1. tetragonal NbRh₂Al (P4/mmm, tetragonal): LDA near-Fermi-level density of states (DOS, window half-width ≈ 0.2 eV) 0.552 states/eV per atom, ⟨v_F⟩ 5.644 10⁵ m/s
2. orthorhombic TaVNi₆ (Cmmm, orthorhombic): LDA near-Fermi-level density of states (DOS, window half-width ≈ 0.2 eV) 0.556 states/eV per atom
3. cubic Rh₂AgSn (Fm3̄m, cubic): LDA near-Fermi-level density of states (DOS, window half-width ≈ 0.2 eV) 0.394 states/eV per atom, ⟨v_F⟩ 5.183 10⁵ m/s
4. tetragonal CaGa₆ (P4/mmm, tetragonal): BLYP near-Fermi-level density of states (DOS, window half-width ≈ 0.2 eV) 0.316 states/eV per atom
5. tetragonal Ti₂Ge (I4/mmm, tetragonal): HISS near-Fermi-level density of states (DOS, window half-width ≈ 0.2 eV) 0.421 states/eV per atom, ⟨v_F⟩ 2.729 10⁵ m/s
6. orthorhombic Y₃Ag₂ (Cmmm, orthorhombic): HSE06 near-Fermi-level density of states (DOS, window half-width ≈ 0.2 eV) 0.635 states/eV per atom
7. tetragonal CuRh₃ (P4/mmm, tetragonal), keeping the IrRh₃ lattice: MS2 near-Fermi-level density of states (DOS, window half-width ≈ 0.2 eV) 1.027 states/eV per atom, ⟨v_F⟩ 3.816 10⁵ m/s
8. hexagonal Ba₂PdAuP₂ (P6̄m2, hexagonal), P = 2 GPa: r2SCAN (remark: doubtful: the average over energy may be far from the value at the Fermi level itself, and can even change the other way) near-Fermi-level density of states (DOS, window half-width ≈ 0.2 eV) 0.191 states/eV per atom
9. Co2FeSi (Fm-3m), +0.75% biaxial strain in the (001) plane: WC near-Fermi-level density of states (DOS, window half-width ≈ 0.2 eV) 1.184 states/eV per atom, ⟨v_F⟩ 2.106 10⁵ m/s, degree of spin polarisation around E_F -68.12 %, largest local magnetic moment (spin contribution) 2.732 Bohr magnetons [experimental value: unstrained Co2FeSi (L2_1 full Heusler, Fm-3m): ordered moment = 2.6 μB (for Fe, 300 K, XMCD at L2)]
10. BaCuInSi2 (I-4m2): r2SCAN near-Fermi-level density of states (DOS, window half-width ≈ 0.2 eV) 0.187 states/eV per atom
11. triclinic ScO₂ (P1̄, triclinic): optB88-vdW near-Fermi-level density of states (DOS, window half-width ≈ 0.2 eV) 0.329 states/eV per atom
12. fluorite-type PtGa₂: PBEsol near-Fermi-level density of states (DOS, window half-width ≈ 0.2 eV) 0.378 states/eV per atom, ⟨v_F⟩ 10.58 10⁵ m/s, orientationally averaged unscreened plasma frequency 8.277 eV, direction-averaged resistivity scaling figure of merit (ρ_0λ) 8.049 10⁻¹⁶ Ω m²
13. trigonal SrMgCd₂Zn₂ (P3̄m1, trigonal): r2SCAN near-Fermi-level density of states (DOS, window half-width ≈ 0.2 eV) 0.404 states/eV per atom, orientationally averaged unscreened plasma frequency 5.623 eV, intraband plasma frequency ω_p (E ∥ ab) 6.592 eV, c-axis Drude plasma frequency 2.822 eV, direction-averaged resistivity scaling figure of merit (ρ_0λ) 14.01 10⁻¹⁶ Ω m², ρ_0λ within the basal plane 10.79 10⁻¹⁶ Ω m²
14. tetragonal YTiInAl (P4mm, tetragonal): r2SCAN (remark: not the ground state) near-Fermi-level density of states (DOS, window half-width ≈ 0.2 eV) 0.468 states/eV per atom, ⟨v_F⟩ 3.521 10⁵ m/s, degree of spin polarisation around E_F 5.42 %
15. tetragonal V₂Mn (I4/mmm, tetragonal), -0.5% equibiaxial strain in (110): LDA near-Fermi-level density of states (DOS, window half-width ≈ 0.2 eV) 0.468 states/eV per atom, ⟨v_F⟩ 5.523 10⁵ m/s, ΔE vs. the undeformed cell 0.676 meV atom⁻¹, mean biaxial stress (tension positive) -1.990 GPa
16. 3R-NbS₂: HSEsol near-Fermi-level density of states (DOS, window half-width ≈ 0.2 eV) 0.735 states/eV per atom, ⟨v_F⟩ 2.803 10⁵ m/s